Formula, Space group, Theory, Volume per atom [Å³ per atom], experiment
GaIn2SeTe2, "Imm2, orthorhombic", PBEsol, 26.2, -
Ag3AsO8PSc, "Cm, monoclinic", rMS-RPBEl, 13.9, -
hexagonal YH3O3, P63/m, r²SCAN, 8.6, volume = 8.59 Å³/atom (diffraction)
In2BiSe (indium bismuth selenide), "C2/m, monoclinic", LDA, 26.5, -
Ti4AlSnC2 (titanium aluminum tin carbide), "P-6m2, hexagonal", PBEsol, 14.1, -
Hf3MnIr2 intermetallic, "P4/mmm, tetragonal", r²SCAN, 16.8, -
half-Heusler ZrNiGe, F-43m, r2SCAN+rVV10, 16.6, -
GeSi2Sn, "Fmm2, orthorhombic", PET-OMAD-S (machine-learned potential), 25.3, -